Computed values

GGA-PBEsol gives Ga2 La3 O10 Sr3 (Fmm2) a formation enthalpy of -2.7 eV atom⁻¹.
PET-OMat-S (machine-learned potential) predicts that 19H-SiC (P3m1) has a formation enthalpy of -0.3 eV atom⁻¹. Experiment gives SiC (β, cubic, F-43m) a formation enthalpy of -0.338 eV/atom (298 K).
BLYP gives B1 ZrN a formation enthalpy of -1.7 eV atom⁻¹. Experiment gives it a formation enthalpy of -87 kcal/mol, or -1.89 eV/atom (298 K).
PBE+D3(BJ) gives nevskite (BiSe) (P-3m1) a formation enthalpy of -0.3 eV atom⁻¹. In the lab, BiSe (P-3m1) shows a formation enthalpy of -48.1 kJ/mol (298.15 K, direct synthesis calorimetry).
DFT-LDA predicts that WS3 (P-421m) has a formation enthalpy of -0.1 eV atom⁻¹.
PET-OMat-S (machine-learned potential) gives Fe1 Mn1 Pt2 (I-4m2) (remark: not the ground state) a formation enthalpy of -0.2 eV atom⁻¹.
r2SCAN+rVV10 predicts that Bi1 Fe2 O6 Ti1 (R3) (remark: not the ground state; doubtful: it includes the strain energy of another functional's geometry) has a formation enthalpy of -2.0 eV atom⁻¹.
PET-MAD-S 1.6 (machine-learned potential) predicts that N7 Nb3 Zr4 (C2/m) has a formation enthalpy of -1.6 eV atom⁻¹.
PW91 predicts that Al1 O3 Y1 (R-3c) has a formation enthalpy of -3.4 eV atom⁻¹. Experiment gives Al1 O3 Y1 (perovskite, Pnma) a formation enthalpy of -1813.4 kJ/mol (298 K).
GGA-PBEsol gives Ba1 Mg2 Sb2 (Cmc2_1) a formation enthalpy of -0.7 eV atom⁻¹.
PBE+D3(BJ) gives ordered ReVS3.5Te0.5 (P3m1) a formation enthalpy of -0.6 eV atom⁻¹.
r2SCAN meta-GGA predicts that Ti7C2N5 (C2/m) (C2/m order with 52% unlike pairs) (remark: doubtful: it includes the strain energy of another functional's geometry) has a formation enthalpy of -1.7 eV atom⁻¹.
DFT-LDA predicts that argutite (GeO2) has a formation enthalpy of -2.0 eV atom⁻¹. As measured, it has a formation enthalpy of -580.1 kJ/mol (298.15 K).
DFT-LDA predicts that Ca2 I1 N1 (R-3m) (remark: doubtful: it includes the strain energy of another functional's geometry) has a formation enthalpy of -1.6 eV atom⁻¹.
GGA-PBEsol gives AgCuIn (P3m1) a formation enthalpy of 0.1 eV atom⁻¹.
SevenNet-l3i5 (machine-learned potential) predicts that ordered Hf0.25Ti0.75Si2 (C222) has a formation enthalpy of -0.6 eV atom⁻¹.